BaCa3Se4 (P4/mmm), at 2 GPa by SevenNet-0 (machine-learned potential) -> volume per atom 28 A^3/atom
NbZn2Al (P4/mmm, #123) by PET-OMAD-S (machine-learned potential) -> volume per atom 15 A^3/atom
MgCdZn3Se5 (R3m) by PBEsol -> volume per atom 24 A^3/atom
Mg2InSc3Cu6 (Immm) by PBEsol -> volume per atom 16 A^3/atom
As4Se3 (R-3m), at 1.5 GPa by LDA -> volume per atom 21 A^3/atom
YNi (Cmcm, #63) by HSE06 (remark: doubtful: it relaxed to a cell whose proportions differ from the given one's by over 8%) -> volume per atom 20 A^3/atom [experiment: YNi (Pnma): volume 20.34 Å³/atom (diffraction)]
CdHgZn2Te4 (Cm, #8) by PBEsol -> volume per atom 31 A^3/atom
AgCu2Sn2 (P-6m2) by PET-OMat-S (machine-learned potential) -> volume per atom 20 A^3/atom
full-Heusler ZrRu2Sn, biaxially strained by -1% in the (001) plane by MS-PBEl -> volume per atom 16 A^3/atom
Ag2CdSiO4 (I-42m, #121) by HSE06 -> volume per atom 14 A^3/atom
Ti2Ru (P-3m1, #164) by r2SCAN -> volume per atom 15 A^3/atom
MgIn2GeN4 (I-42m) by r2SCAN -> volume per atom 14 A^3/atom
Ti2N2S (I4/mmm) by PET-OMAD-S (machine-learned potential) -> volume per atom 16 A^3/atom
Si3GeSn2 (P3m1), -0.75% biaxial strain in the (0001) plane by MACE-MPA-0 (machine-learned potential) -> volume per atom 25 A^3/atom
ScPdCuGe2 (I-4m2, #119) by optB86b-vdW -> volume per atom 17 A^3/atom
BaSr3Co2Pd2N2 (Fmmm), +0.5% biaxial strain in the (010) plane by r2SCAN+SOC -> volume per atom 21 A^3/atom
CaScLi2Ga2 (P-3m1, #164) by HSE06 -> volume per atom 21 A^3/atom
RbKNaRhH6 (P3m1, #156) by HSE06 -> volume per atom 17 A^3/atom
Ti2SnN (R3m) by HSE12s -> volume per atom 14 A^3/atom
NaScAg2Cl6 (R3), -0.75% biaxial strain in the (0001) plane by PET-OMAD-S (machine-learned potential) -> volume per atom 23 A^3/atom
Y2Sc4In2PN (I4/mmm, #139) by r2SCAN+D3(BJ)-ATM -> volume per atom 22 A^3/atom
Ca2ScNbO6 (Fm-3m, #225) by MACE-MPA-0 (machine-learned potential) -> volume per atom 13 A^3/atom
MgAs2 (I4122, #98) by r2SCAN -> volume per atom 24 A^3/atom
La2PdSi3 (C2, #5) by HSE06 -> volume per atom 22 A^3/atom